monoclinic Rb4H2O2BrCl (space group Pm, #6) was studied in PBEsol+D3(BJ) (remark: doubtful), where its hole effective mass (harmonic mean over directions) equals 3.233 m_0.
Within MACE-MPA-0 (machine-learned potential), InS (space group I4/mmm) is found to have an average volume per atom of 29.3 Å3/atom. Experimentally, InS (Pnnm) has a volume of 23.29 Å³/atom (diffraction).
orthorhombic InGaNBi (space group Pmn2_1, #31) was studied in DFT (PBEsol) (remark: doubtful: it relaxed to a cell whose proportions differ from the given one's by over 8%; without LO-TO splitting), where its top zone-centre optical mode equals 513 1/cm.
Nb4TaC2N3 (space group P-6m2) was studied in MACE-MPA-0 (machine-learned potential), where its average volume per atom equals 11.2 Å3/atom.
tetragonal BaAg2O2 (barium silver oxide) (space group I4_1/amd, #141) was studied in HSE06 hybrid DFT, where its calculated bandgap equals 3.09 eV.
Within TASK, tetragonal BaMgAlSn2 intermetallic (space group I-4m2, #119) is found to have a calculated bandgap of 0.00 eV.
Within HSE06 hybrid DFT, hexagonal SrPtCu4 intermetallic (space group P-6m2, #187) is found to have a formation enthalpy of -0.28 eV per atom.
Within PET-OMAD-S (machine-learned potential), GaAlSb2 (space group R3m) (at 2 GPa) is found to have an average volume per atom of 27.8 Å3/atom.